First-principles data

Q: What does MACE-MPA-0 (machine-learned potential) give for HfTi2GeO8 (P2/m)?
A: The volume is 10.9 Å³ per atom.

Q: What does r2SCAN+rVV10 give for Ca2LaNbO6 (R3) (+1% biaxial strain in the (0001) plane)?
A: The volume is 14.4 Å³ per atom.

Q: What does HSE03+SOC give for rock-salt TaC (Fm-3m)?
A: The volume is 11.0 Å³ per atom.
Measurements on it find a volume of 11.04 Å³/atom (diffraction).

Q: What does r²SCAN give for Zn8AgAu (P2/m)?
A: The volume is 15.0 Å³ per atom.

Q: What does PBEsol give for ReAgF6 (R-3) (remark: doubtful)?
A: The volume is 16.0 Å³ per atom.

Q: What does r²SCAN give for Zr2RuSi2 (Immm) (-0.5% uniaxial strain parallel to [001])?
A: The volume is 16.7 Å³ per atom.

Q: What does PET-OMat-S (machine-learned potential) give for VMn3Sn2C2 (P3m1)?
A: The volume is 12.9 Å³ per atom.

Task: estimate the N12 result for Sc3Zr3Ru3CuPt2 (Imm2).
Answer: volume 17.0 Å³ per atom

Q: What does MACE-MPA-0 (machine-learned potential) give for InB6P7 (Imm2)?
A: The volume is 13.1 Å³ per atom.

Q: What does PBEsol give for BaLaPd2As2 (P-3m1)?
A: The volume is 23.5 Å³ per atom.

Q: What does r2SCAN+rVV10 give for CoNiCu10 (C2/m)?
A: The volume is 11.2 Å³ per atom.

Q: What does HSEsol give for WP2 (Immm)?
A: The volume is 14.5 Å³ per atom.
As measured, WP2 (Cmc21) has a volume of 14.64 Å³/atom (diffraction).

Task: estimate the r²SCAN result for Sn3Ge2Si3 (Cm).
Answer: volume 26.0 Å³ per atom

Q: What does PBEsol give for ZrSiC2 (P3m1) (+1.2% biaxial strain in the (0001) plane)?
A: The volume is 13.3 Å³ per atom.

Q: What does r2SCAN+D3(BJ) give for Hf2TiSe6 (R-3) (-1.5% biaxial strain in the (0001) plane)?
A: The volume is 23.6 Å³ per atom.

Q: What does BLYP give for In2Al2PBi3 (P3m1)?
A: The volume is 35.7 Å³ per atom.

Task: estimate the MACE-MPA-0 (machine-learned potential) result for Ag2HgGeTe4 (I-4).
Answer: volume 33.7 Å³ per atom

Task: estimate the GAM result for HgBe7S5Se3 (P3m1).
Answer: volume 17.5 Å³ per atom

Q: What does HSE06 give for B5N2P2As (I-4m2) (-3% uniaxial strain parallel to [001])?
A: The volume is 9.3 Å³ per atom.

Q: What does PET-OMat-S (machine-learned potential) give for LiCd2GaSe4 (I-4)?
A: The volume is 26.7 Å³ per atom.

Task: estimate the HSE06 result for Cu2CdSiSeSTe2 (P1).
Answer: volume 24.4 Å³ per atom

Task: estimate the MACE-MPA-0 (machine-learned potential) result for KCd2BO3BrCl (R3).
Answer: volume 26.3 Å³ per atom

Task: estimate the PBEsol result for Ga2AlN2Sb (Cm).
Answer: volume 15.0 Å³ per atom

Task: estimate the PET-OMat-S (machine-learned potential) result for SrCo2B2N (I4/mmm) (at p = 5 GPa).
Answer: volume 10.8 Å³ per atom